Computed values

When NaAgIn2Se4 (space group I-4) (1 + 1 superlattice) is calculated with r2SCAN meta-GGA, the calculated band gap Eg is 1.10 eV.
We ran HSE06@PBE on a two-dimensional crystal of WSeTe and found that its calculated smallest valence-to-conduction band gap at the same k-point is 2.098 eV.
We ran r2SCAN meta-GGA on niningerite (MgS) and found that its atomic volume is 17.5 Å³/atom. When MgS (Fm-3m) is measured, the volume is 17.61 Å³/atom (diffraction).
When a two-dimensional crystal of SnS₂ (bilayer, parallel stacking, S over Sn) is calculated with PBE+D3(BJ), the E_vac − E_VBM is 6.72 eV.
We ran LAK on TiGeSi (space group F222) (remark: doubtful: it includes the strain energy of another functional's geometry) and found that its formation energy from the elements is -0.31 eV atom⁻¹.
When TiWSeS (space group P3m1, no. 156) is calculated with r2SCAN meta-GGA, the D(E) averaged from about 0.4 eV below to about 0.4 eV above EF is 0.671 states/eV per atom.
When a two-dimensional crystal of CuAl₂S₄ is calculated with PBE+D3(BJ), the formation energy from the elements is -0.76 eV atom⁻¹.
When ordered TiW₀.₅Mo₀.₅Si₂ (space group Pmm2, no. 25) is calculated with PET-MAD-S 1.6 (machine-learned potential), the atomic volume is 14.5 Å³/atom.
We ran rSCAN on ordered SnS₀.₂₅Se₀.₂₅Te₀.₅ (space group Pm, no. 6) (remark: doubtful: it includes the strain energy of another functional's geometry) and found that its formation energy from the elements is -0.33 eV atom⁻¹.
When Sc₂TaVAl₂As₂ (space group Pm, no. 6) (1/1 superlattice) is calculated with DFT (PBEsol), the avg. distance from V to its 7 NNs is 2.698 Å and the avg. distance from Ta to its 7 NNs is 2.761 Å.
We ran RPBE on HgPbMg₂Se₄ (space group P3m1, no. 156) (1/1 superlattice) and found that its direction-averaged hole mass mh (harmonic mean) is 0.316 m0.
When TiW2 (space group Fmmm) is calculated with PET-OMat-S (machine-learned potential), the atomic volume is 16.2 Å³/atom.
When ordered Mg₀.₂₅Zn₀.₂₅Cd₀.₅O (space group Cm, no. 8) (1/1 superlattice) is calculated with DFT (PBE), the formation energy from the elements is -1.51 eV atom⁻¹.
We ran r2SCAN meta-GGA on Mo₂Co₃Pt₃ (space group P4̄m2, no. 115) and found that its D(E) averaged from about 0.4 eV below to about 0.4 eV above EF is 0.861 states/eV per atom, its spin polarization around the Fermi energy is 26.26 % and its largest single-site spin moment (m_max) is 1.781 Bohr magnetons.
We ran PBE+D3(BJ) on a two-dimensional crystal of ordered In₀.₅Ga₀.₅S₀.₅Se₀.₅ (180°-twisted bilayer, Se-on-In stacking) and found that its bilayer binding energy is 0.287 J/m2.
When ZrTiSi2 (space group P21/m) (2 + 2 superlattice) is calculated with DFT (PBE) (remark: doubtful: it includes the strain energy of another functional's geometry), the formation energy from the elements is -0.83 eV atom⁻¹.